First-principles data

crystal & space group & case & functional & remark & result & expt. \\
\hline
AlO$_4$P & I$\bar{4}$ & - & PBE & - & electron effective mass m* 0.57 mₑ & - \\
NiRu$_5$Ta$_2$Ti$_2$ & P4mm & -3.6% [100] uniaxial strain, lateral dimensions fixed & PET-OMat-S (machine-learned potential) & - & E$_{strained}$ − E$_{unstrained}$ 21.17 meV atom⁻¹; uniaxial tensile stress (negative in compression) -13.22 GPa & - \\
IrSn2 & Fm-3m & - & LDA & - & atomic volume 21.0 A^3/atom & volume 21.22 Å³/atom (diffraction) \\
Ga$_3$O$_6$Sc & R3 & +0.75% uniaxial strain parallel to [11$\bar{2}$0] & PBE & - & calculated electronic band gap 3.06 eV & - \\
LuRe2FeO8 & P2/c & - & PBE+U & - & atomic volume 12.1 A^3/atom & - \\
HfIr$_2$Si$_4$Ti & Pm & at 1.5 gigapascals & MACE-MPA-0 (machine-learned potential) & doubtful: it relaxed to a cell whose proportions differ from the given one's by over 8% & atomic volume 14.6 A^3/atom & - \\
InNi$_2$Sb & Pmn2$_1$ & -0.75% uniaxial strain parallel to [010] & PBE & - & maximum distance from Ni to its first-shell neighbors 2.925 angstrom & - \\
O$_8$Ti$_3$V & P$\bar{4}$m2 & -0.8% uniaxial strain parallel to [001] & PBE & - & cell length a 3.796 angstrom; cell parameter along the c axis 9.554 angstrom; density 3.891 g/cm^3; average distance from each atom to its closest neighbor 1.939 angstrom; minimum distance from Ti to its nearest neighbors 1.942 angstrom; maximum distance from Ti to its first-shell neighbors 2.020 angstrom & - \\
ZrTaWC3 & P-3m1 & P-3m1 order with 0% unlike pairs & PBEsol & - & atomic volume 11.2 A^3/atom & - \\
Ba3ZrTi2O9 & Pmm2 & +1% uniaxial strain along [001] & PBEsol & - & atomic volume 13.5 A^3/atom & - \\
rutile NiF2 & P42/mnm & - & PBE & not the ground state & net magnetic moment μ 0.67 μB per atom & - \\
BInN$_2$ & Cm & - & PBEsol & - & atomic volume 11.3 A^3/atom & - \\
S$_2$W & P6$_3$/mmc & +1.5% biaxial strain parallel to (0001) & GW (G0W0@PBE) & - & calculated electronic band gap 1.32 eV & S2W (layered van der Waals crystal, P63/mmc): band gap 1.4 eV (300 K, ionic liquid-gated ambipolar transistor transfer curves) \\
CuLaO$_4$Sc & I4mm & - & CHGNet 0.3.0 (machine-learned potential) & without LO-TO splitting & highest optical phonon frequency at Γ 752 cm⁻¹ & - \\
LuOs$_2$Si$_2$ & I4/mmm & +3% biaxial strain parallel to (100) & PBEsol+SOC & - & N(E) within ~0.2 eV of E$_F$ 0.602 states/eV per atom & - \\
LiCa3MgB3N6 & R-3m & +3.6% biaxial strain in the (0001) plane, other dimensions held & r²SCAN & - & wavenumber of the lowest-lying optical phonon at the Brillouin zone centre (negative if imaginary) 79.10 cm⁻¹; mean high-frequency relative permittivity 4.077; directionally averaged long-wavelength refractive index 2.019; n$_e$ − n$_o$ -0.032 & - \\
Sn3GeS4 & Cm & - & r²SCAN & - & electron effective mass m* 0.27 mₑ & - \\
S$_5$Se$_3$Sn$_4$ & Cm & under biaxial strain of -1.5% in the (001) plane, other dimensions fixed & SCAN & - & calculated direct band gap 0.699 eV & unstrained SnS1.25Se0.75 (alloy, P-3m1): optical gap 1.71 eV (300 K, piezoreflectance) \\
Nb$_2$O$_8$TiV & Cm & - & HSE06+D3(BJ)-ATM & - & calculated electronic band gap 0.00 eV & - \\
Mo$_4$S$_3$Te$_5$ & Cm & -0.75% uniaxial strain parallel to [100] & rev-vdW-DF2 & - & E$_{strained}$ − E$_{unstrained}$ 0.228 meV atom⁻¹; uniaxial tensile stress (negative in compression) -0.352 GPa & - \\
CdCuO$_4$Pb$_2$ & P4/mmm & at 3 gigapascals & PBE & - & N(E) within ~0.2 eV of E$_F$ 0.105 states/eV per atom & - \\
Al$_2$GaIn$_2$P$_5$ & Cm & under biaxial strain of +2.25% in the (100) plane, other dimensions fixed & optB88-vdW & - & hole eff. mass (directional harmonic avg.) 0.248 mₑ & - \\
AsClCuGa & I2$_1$2$_1$2$_1$ & -0.8% biaxial strain parallel to (100) & PET-OMat-S (machine-learned potential) & - & atomic volume 22.8 A^3/atom & - \\
Br$_6$CdHf & R3 & - & PBE+D3(BJ) & - & calculated direct band gap 2.870 eV & - \\
AsMnO3 & I4mm & - & r2SCAN+rVV10 & - & N(E) within ~0.4 eV of E$_F$ 0.123 states/eV per atom; spin polarization near the Fermi level 65.04 %; maximum atom-resolved spin moment 4.187 μ_B & - \\
AlCu$_2$GaO$_4$ & P$\bar{3}$m1 & cell parameters taken from Cu$_2$InAlO$_4$ & PBE & - & calculated direct band gap 1.405 eV & - \\
NiTi & P2$_1$/m & -1.5% biaxial strain parallel to (010) & PBE & - & maximum distance from Ni to its first-shell neighbors 2.883 angstrom; (010) out-of-plane strain 1.669 % & - \\
AuBr & I4$_1$/amd & at 6 gigapascals & r²SCAN & - & hole eff. mass (directional harmonic avg.) 0.299 mₑ & - \\
rock salt SbY & Fm$\bar{3}$m & - & r²SCAN & - & N(E) within ~0.2 eV of E$_F$ 0.111 states/eV per atom & - \\
MoReS$_2$Se$_2$ & - & freestanding sheet, uniaxially strained in-plane by +1.5%, normal to a shortest lattice vector & PBEsol & doubtful & work function φ 4.73 eV & - \\
YbMn2SbBi & P3m1, No. 156 & +0.8% [0001] uniaxial strain & PBEsol & doubtful & N(E) within ~0.2 eV of E$_F$ 0.271 states/eV per atom & - \\
Mn2AlB2 MAB phase & Cmmm & - & revPBE & - & net magnetic moment μ 0.16 μB per atom & - \\